Computed values

1. tetragonal Be2GeS4 in I-42m, (101)-oriented surface: r2SCAN+rVV10 surface energy 0.57 J/m²
2. hexagonal MoSi2N4 in P63/mmc: r2SCAN+rVV10 density 4.85 g/cm³, energy above competing phases -59 meV/atom, cohesive energy 6.14 eV/atom
3. tetragonal Zr2N in P42/mnm, (211)-oriented surface: r2SCAN meta-GGA surface energy 2.19 J/m²
4. monoclinic Se2S in P21/c, temperature: 300: Boltzmann equation in r2SCAN+rVV10 mean lattice thermal conductivity at 300 K by the Boltzmann equation in r2SCAN 1.24 W/(m K), lattice thermal conductivity in its worst direction at 300 K by the Boltzmann equation in r2SCAN 0.38 W/(m K), ratio of the best direction's lattice thermal conductivity to the worst's at 300 K by the Boltzmann equation in r2SCAN 7.54, mean width of the phonons, as a share of their frequency, at 300 K by the Boltzmann equation in r2SCAN 3.15 %, share of the lattice thermal conductivity that is tunnelling between modes at 300 K by the Boltzmann equation in r2SCAN 7.32 %
5. NaMgH3 in Pnma: r2SCAN meta-GGA formation energy -0.27 eV per atom; vs experiment: formation enthalpy -145 kJ/mol, or -0.301 eV per atom (from hydrogen's equilibrium pressures)
6. chalcopyrite magnesium silicon nitride: TASK computed band gap 4.92 eV; vs experiment: MgSiN2 (wurtzite-type superstructure, orthorhombic, Pna21): band gap 5.6 eV (powder, X-ray absorption and emission spectroscopy)
7. hexagonal RaCu in P63/mmc: r2SCAN meta-GGA volume 38.1 Å³ per atom
8. PdCdAs in F-43m, (111) surface: r2SCAN meta-GGA surface energy 0.76 J/m²